Computed values

1. AuGaSnS4 (I-4): DFT (r2SCAN) calculated E<sub>g</sub>^dir 1.266 eV
2. ScRbGeBr<sub>6</sub> (#149): DFT (r2SCAN) calculated E<sub>g</sub>^dir 3.038 eV
3. ZnMgO<sub>2</sub> (#164), under 10 GPa pressure: hybrid DFT (HSE06) calculated E<sub>g</sub>^dir 4.038 eV [experiment: ZnMgO2 (alloy, P63mc): band gap = 4.5 eV (film)]
4. Y<sub>2</sub>S<sub>2</sub>Se (#71): DFT (LDA) calculated E<sub>g</sub>^dir 1.995 eV
5. SiSn (P-6m2), -1% biaxial strain in the (0001) plane: SCAN calculated E<sub>g</sub>^dir 0.519 eV
6. YSF (#62): hybrid DFT (HSE06) calculated E<sub>g</sub>^dir 3.993 eV
7. CaCd2Zn2Te5 (R3m), +1.5% uniaxial strain along [0001]: hybrid DFT (HSE06) calculated E<sub>g</sub>^dir 1.531 eV, E<sub>strain</sub> 1.403 meV/atom, uniaxial stress σ (positive in tension) 0.881 GPa
8. PbCdK<sub>2</sub>O<sub>4</sub> (#121): hybrid DFT (HSE06) calculated E<sub>g</sub>^dir 2.458 eV